DFT results

## Mn2Ni3Rh3 in Pmmm
r²SCAN results
EFG tensor eigenvalue Vzz for Mn: -0.84 ×10²¹ V/m²
asymmetry parameter of the electric field gradient at Mn: 0.52
magnitude of the Mn quadrupole coupling constant: 6.67 MHz
highest-frequency Mn NQR line: 1.91 MHz

## RbLiFeBr4 in I-4
r2SCAN+U+rVV10 results
EFG tensor eigenvalue Vzz for Rb: 1.76 ×10²¹ V/m²
asymmetry parameter of the electric field gradient at Rb: 0.00
magnitude of the Rb quadrupole coupling constant: 5.68 MHz
highest-frequency Rb NQR line: 2.84 MHz
EFG tensor eigenvalue Vzz for Li: 0.047 ×10²¹ V/m²
asymmetry parameter of the electric field gradient at Li: 0.00

## inverse spinel Zn2SnO4 in No. 74
r²SCAN results
EFG tensor eigenvalue Vzz for Sn: -8.66 ×10²¹ V/m²
asymmetry parameter of the electric field gradient at Sn: 0.76

## PbTe2 in No. 58
r2SCAN+rVV10 results
EFG tensor eigenvalue Vzz for Pb: 4.80 ×10²¹ V/m²
asymmetry parameter of the electric field gradient at Pb: 0.39
EFG tensor eigenvalue Vzz for Te: 67.3 ×10²¹ V/m²
asymmetry parameter of the electric field gradient at Te: 0.22

## BaLaSi4N7 in No. 186
r²SCAN results
EFG tensor eigenvalue Vzz for Ba: 0.20 ×10²¹ V/m²
asymmetry parameter of the electric field gradient at Ba: 0.00
magnitude of the Ba quadrupole coupling constant: 1.14 MHz
highest-frequency Ba NQR line: 0.572 MHz
EFG tensor eigenvalue Vzz for La: -4.71 ×10²¹ V/m²
asymmetry parameter of the electric field gradient at La: 0.00

## Ca3MgO in No. 221
r²SCAN results
EFG tensor eigenvalue Vzz for Ca: -2.68 ×10²¹ V/m²
asymmetry parameter of the electric field gradient at Ca: 0.00
magnitude of the Ca quadrupole coupling constant: 2.65 MHz
highest-frequency Ca NQR line: 0.568 MHz
EFG tensor eigenvalue Vzz for Mg: 0.00 ×10²¹ V/m²
EFG tensor eigenvalue Vzz for O: 0.00 ×10²¹ V/m²

## K2AgTaTe4 in No. 70
r2SCAN+rVV10 results
EFG tensor eigenvalue Vzz for K: 0.48 ×10²¹ V/m²
asymmetry parameter of the electric field gradient at K: 0.34
magnitude of the K quadrupole coupling constant: 0.706 MHz
highest-frequency K NQR line: 0.360 MHz
EFG tensor eigenvalue Vzz for Ag: -4.09 ×10²¹ V/m²
asymmetry parameter of the electric field gradient at Ag: 0.21

## PdGeF6 in No. 148
r²SCAN results
EFG tensor eigenvalue Vzz for Ge: -0.35 ×10²¹ V/m²
asymmetry parameter of the electric field gradient at Ge: 0.00
magnitude of the Ge quadrupole coupling constant: 1.67 MHz
highest-frequency Ge NQR line: 0.278 MHz
EFG tensor eigenvalue Vzz for F: 15.9 ×10²¹ V/m²
asymmetry parameter of the electric field gradient at F: 0.32

## Sr3In4Al2 in C2/m
r²SCAN results
EFG tensor eigenvalue Vzz for Al: 1.39 ×10²¹ V/m²
asymmetry parameter of the electric field gradient at Al: 0.50
magnitude of the Al quadrupole coupling constant: 4.94 MHz
highest-frequency Al NQR line: 1.42 MHz

## CuPO4 in No. 62
r²SCAN results
EFG tensor eigenvalue Vzz for Cu: -17.6 ×10²¹ V/m²
asymmetry parameter of the electric field gradient at Cu: 0.11
magnitude of the Cu quadrupole coupling constant: 93.9 MHz
highest-frequency Cu NQR line: 47.0 MHz
EFG tensor eigenvalue Vzz for P: -0.23 ×10²¹ V/m²
asymmetry parameter of the electric field gradient at P: 0.65

## Pd2AuGe4 in No. 166
r²SCAN results
EFG tensor eigenvalue Vzz for Pd: -1.66 ×10²¹ V/m²
asymmetry parameter of the electric field gradient at Pd: 0.00
magnitude of the Pd quadrupole coupling constant: 26.5 MHz
highest-frequency Pd NQR line: 7.96 MHz

## Li6CrH8 in Fm-3m
r²SCAN results
EFG tensor eigenvalue Vzz for Li: 0.06 ×10²¹ V/m²
asymmetry parameter of the electric field gradient at Li: 0.48
magnitude of the Li quadrupole coupling constant: 0.056 MHz
highest-frequency Li NQR line: 0.029 MHz
EFG tensor eigenvalue Vzz for Cr: 0.00 ×10²¹ V/m²

## ScMgZn10 in No. 47
r²SCAN results
EFG tensor eigenvalue Vzz for Sc: 1.34 ×10²¹ V/m²
asymmetry parameter of the electric field gradient at Sc: 0.31
magnitude of the Sc quadrupole coupling constant: 7.11 MHz
highest-frequency Sc NQR line: 1.51 MHz
EFG tensor eigenvalue Vzz for Mg: 1.05 ×10²¹ V/m²
asymmetry parameter of the electric field gradient at Mg: 0.11

## calcite CaCO3 in R-3c
r²SCAN results
EFG tensor eigenvalue Vzz for Ca: -1.38 ×10²¹ V/m²
asymmetry parameter of the electric field gradient at Ca: 0.00
magnitude of the Ca quadrupole coupling constant: 1.36 MHz
highest-frequency Ca NQR line: 0.291 MHz
EFG tensor eigenvalue Vzz for C: 3.13 ×10²¹ V/m²
asymmetry parameter of the electric field gradient at C: 0.00
experiment: quadrupole coupling = 1.39 MHz (for Ca, give or take 0.1, for ⁴³Ca, by nuclear magnetic resonance)

## Ce(SH)2Br in P21/m
r²SCAN results
EFG tensor eigenvalue Vzz for Br: -6.85 ×10²¹ V/m²
asymmetry parameter of the electric field gradient at Br: 0.82
magnitude of the Br quadrupole coupling constant: 51.1 MHz
highest-frequency Br NQR line: 28.3 MHz

## C8H6Br2Cl2CuN4 in P21/c
r2SCAN+rVV10 results
EFG tensor eigenvalue Vzz for Cu: -9.83 ×10²¹ V/m²
asymmetry parameter of the electric field gradient at Cu: 0.06
magnitude of the Cu quadrupole coupling constant: 52.3 MHz
highest-frequency Cu NQR line: 26.1 MHz
EFG tensor eigenvalue Vzz for Br: 26.1 ×10²¹ V/m²
asymmetry parameter of the electric field gradient at Br: 0.39

## Ba2Ca5 in R-3m
r²SCAN results
EFG tensor eigenvalue Vzz for Ba: 2.92 ×10²¹ V/m²
asymmetry parameter of the electric field gradient at Ba: 0.00
magnitude of the Ba quadrupole coupling constant: 16.6 MHz
highest-frequency Ba NQR line: 8.32 MHz

## MgMn4O8 in No. 166
r2SCAN+U results
EFG tensor eigenvalue Vzz for Mg: 0.72 ×10²¹ V/m²
asymmetry parameter of the electric field gradient at Mg: 0.00
magnitude of the Mg quadrupole coupling constant: 3.49 MHz
highest-frequency Mg NQR line: 1.05 MHz

## Pa2Br8F in No. 71
r2SCAN+rVV10 results
EFG tensor eigenvalue Vzz for F: 6.22 ×10²¹ V/m²
asymmetry parameter of the electric field gradient at F: 0.46

## C20H30Cl2O2P2Pt in No. 2
r2SCAN+rVV10 results
EFG tensor eigenvalue Vzz for P: 9.35 ×10²¹ V/m²
asymmetry parameter of the electric field gradient at P: 0.76
EFG tensor eigenvalue Vzz for O: 12.2 ×10²¹ V/m²
asymmetry parameter of the electric field gradient at O: 0.94
magnitude of the O quadrupole coupling constant: 7.55 MHz
highest-frequency O NQR line: 2.02 MHz

## La6Co2Rh in No. 162
r2SCAN+rVV10 results
EFG tensor eigenvalue Vzz for La: 2.89 ×10²¹ V/m²
asymmetry parameter of the electric field gradient at La: 0.41
magnitude of the La quadrupole coupling constant: 14.4 MHz
highest-frequency La NQR line: 3.04 MHz
EFG tensor eigenvalue Vzz for Co: -0.02 ×10²¹ V/m²
EFG tensor eigenvalue Vzz for Rh: -1.97 ×10²¹ V/m²

## TlHgSnBr5 in C2/c
r2SCAN+rVV10 results
EFG tensor eigenvalue Vzz for Tl: 12.9 ×10²¹ V/m²
asymmetry parameter of the electric field gradient at Tl: 0.05
EFG tensor eigenvalue Vzz for Sn: -7.33 ×10²¹ V/m²
asymmetry parameter of the electric field gradient at Sn: 0.07

## Y2Rh4AlGe3 in No. 115
r²SCAN results
EFG tensor eigenvalue Vzz for Y: 2.82 ×10²¹ V/m²
asymmetry parameter of the electric field gradient at Y: 0.61
EFG tensor eigenvalue Vzz for Al: -1.28 ×10²¹ V/m²
asymmetry parameter of the electric field gradient at Al: 0.00
magnitude of the Al quadrupole coupling constant: 4.53 MHz
highest-frequency Al NQR line: 1.36 MHz

## MgAuGa2 in No. 63
r²SCAN results
EFG tensor eigenvalue Vzz for Mg: 1.88 ×10²¹ V/m²
asymmetry parameter of the electric field gradient at Mg: 0.86
magnitude of the Mg quadrupole coupling constant: 9.06 MHz
highest-frequency Mg NQR line: 2.45 MHz
EFG tensor eigenvalue Vzz for Ga: 1.20 ×10²¹ V/m²
asymmetry parameter of the electric field gradient at Ga: 0.52